Simulation summary

| Formula | Space group | Case | Theory | Remark | Result | experiment |
|---|---|---|---|---|---|---|
| potassium calcium oxide KCa$_{26}$O$_{27}$ | Fm$\bar{3}$m | - | r2SCAN | - | magnetization M 0.00 μB per atom | - |
| scandium vanadium silicide ScVSi | P4/nmm | - | r2SCAN | the magnetic order is undecided | maximum local moment m$_{max}$ 0.22 Bohr magnetons; μ_0M_s 0.14 T; modulus of the electron spin polarization P(E$_{F}$) 27 %; E(lowest non-FM order) − E(FM) 3 meV per magnetic atom | - |
| scandium tungsten oxide ScWO$_{4}$ | P2/c | - | r2SCAN+U | - | maximum local moment m$_{max}$ 0.40 Bohr magnetons; μ_0M_s 0.00 T; E(lowest non-FM order) − E(FM) -10 meV per magnetic atom | - |
| potassium barium oxide K$_{2}$BaO$_{2}$ | P$\bar{3}$m1 | - | HSE06 | - | calculated energy band gap 3.64 eV | - |
| Co13Ni2 | P-1 | (001) surface | RPBE | relaxed again to a b axis 9% longer than its try's | E$_{ads}$(H) from RPBE -0.38 eV; *OH adsorption energy ΔE from RPBE -0.10 eV; ΔE(*H) − ΔE(*OH) (GGA-RPBE) -0.28 eV | - |
| SnRb$_{2}$O$_{2}$S | Cmcm | - | r2SCAN+rVV10 | - | energy of the next band above the CBM at the same k-point, relative to the CBM 2.40 eV; minimum splitting between the top two valence bands near the VBM 0.29 eV; effective hole mass m$_{h}$* along the direction of smallest mass 1.48 m_0; maximum eigenvalue of the hole effective-mass tensor 48.04 m_0; depth of the highest opposite-spin valence state below the valence band maximum 0.00 eV; VB1–VB2 splitting at the VBM 0.39 eV | - |
| Zr$_{4}$Si$_{3}$Sb$_{5}$ | P$\bar{4}$m2 | - | r2SCAN | - | crystal elongation from the Wulff construction 1; flatness of the minimum-surface-energy crystal shape 1.33; percentage area of the main crystallographic form in the equilibrium habit 32.1 %; mean surface energy of the equilibrium morphology 1.06 J/m2; E$_{f}$ of a 5 nm nanoparticle -0.441 eV atom⁻¹; particle sphericity from the Wulff construction 0.93 | - |
| copper chromium tantalum sulfide Cu$_{2}$Cr$_{3}$TaS$_{8}$ | R$\bar{3}$m | (01$\bar{1}$2) surface | r2SCAN | - | r2SCAN molecular adsorption energy of H$_{2}$ -0.15 eV | - |
| La$_{3}$Ir$_{2}$ intermetallic | R$\bar{3}$ | (11$\bar{2}$0) surface | r2SCAN | - | work function Φ 2.54 eV | - |
| Ti7O13 | P-1 | - | r2SCAN | - | crystal density 4.29 g cm⁻³; energy relative to competing phases 2 meV per atom; cohesive energy 6.78 eV atom⁻¹; DOS(E$_{F}$) 0.22 per eV per atom | cohesive energy 6.5599 eV per atom (triclinic, 0 K) |
| ruthenium silicide Ru$_{3}$Si | P4/mmm | - | PBEsol | - | magnetization M 0.00 μB per atom | - |
| CuPt2S4 | P2/m | (010) surface | r2SCAN | - | surface energy γ 0.81 J/m2 | - |
| Li2SnSe3 | Cc | neutral Se vacancy | r2SCAN+rVV10 | - | M$_{tot}$(with vacancy) − M$_{tot}$(pristine) 0.00 Bohr magnetons | - |
| indium telluride InTe$_{2}$ | P$\bar{3}$m1 | - | r2SCAN+rVV10 | - | exfoliation energy 30.0 meV Å⁻²; non-dispersion part of the exfoliation energy 16.4 meV Å⁻² | - |
| yttrium boride YB$_{4}$ | P4/mbm | aluminum interstitial (Al$_{i}$) | r2SCAN | - | E$_{bind}$ (single Al interstitial) -5.31 eV; voltage on addition of one Al atom -1.77 V; effective volume of one added aluminum atom 13.4 Å^3; ΔM$_{tot}$ of the cell on adding one Al atom 0.26 Bohr magnetons | - |
| KPtIn$_{3}$ intermetallic | I4mm | (001) surface | r2SCAN | on the second side of (001), next to In | E$_{a}$(H$_{2}$(g) dissociative adsorption, r2SCAN) 0.59 eV; TS energy for H$_{2}$ bond scission calculated with the r2SCAN meta-GGA 0.59 eV; energy of dissociatively adsorbed H$_{2}$ with adjacent fragments, using the r²SCAN functional 0.30 eV | - |
| CdC$_{4}$HO$_{4}$N$_{3}$·2H$_{2}$O | P2$_{1}$/c | - | HSE06 | - | calculated minimum direct energy gap 5.45 eV | - |
| Y3Rh2In3 | P-62m | (10-10) surface | r2SCAN | - | surface energy γ 1.16 J/m2 | - |
| hafnium zirconium nitride Hf$_{2}$ZrN$_{4}$ | Cmcm | - | HSE06 | - | atomic volume 11.9 Å³/atom | - |
| ordered Mg$_{0.25}$Zn$_{0.75}$Te | I$\bar{4}$2m | - | r2SCAN+rVV10 | - | atomic volume 29.4 Å³/atom | - |
| orthorhombic perovskite VCaO$_{3}$ | - | - | HSE06 | - | calculated minimum direct energy gap 2.03 eV | - |
| Cd5SeS4 | R3m | - | r2SCAN+rVV10 | - | formation enthalpy -0.77 eV atom⁻¹ | - |
| scandium gallium oxide Sc$_{3}$GaO$_{6}$ | Ia$\bar{3}$ | no spin | r2SCAN+rVV10 | - | crystal density 4.41 g cm⁻³; cohesive energy 6.71 eV atom⁻¹ | - |
| Co$_2$Ge$_2$Nd (116) surface | I4/mmm | - | r2SCAN | - | surface energy γ 1.37 J/m2 | - |
| barium thulium oxide BaTm$_{2}$O$_{4}$ | Pnma | - | HSE06 | 4f levels left out | calculated minimum direct energy gap 4.81 eV | - |
| cubic W$_{2}$ZrO$_{8}$ | P2$_{1}$3 | - | r2SCAN | - | incompressibility 100 GPa | bulk modulus 104.3 GPa (0 K, resonant ultrasound) |
| NiPtAl$_{2}$ intermetallic | P4/mmm | - | r2SCAN | - | shear modulus G 53 GPa; Young modulus 145 GPa | - |
| lithium vanadium molybdenum oxide LiVMoO$_{6}$ | Cm | - | HSE06 | - | atomic volume 11.8 Å³/atom | - |
| Al$_{27}$Cu$_{9}$SbAs$_{17}$Se$_{18}$ (001) | Pmm2 | - | r2SCAN | may be polar | surface energy γ 0.54 J/m2 | - |
| NiRhBe$_{2}$ intermetallic | Fm$\bar{3}$m | - | r2SCAN | - | magnetization M 0.00 μB per atom | - |
| Ti$_{3}$MnNd$_{3}$NaO$_{12}$ (001) | P1 | - | r2SCAN | may be polar | surface energy γ 1.18 J/m2 | - |
| CsRb2SiF7 | P4/mbm | - | r2SCAN | - | crystal density 4.09 g cm⁻³; energy relative to competing phases -5 meV per atom; cohesive energy 4.51 eV atom⁻¹ | - |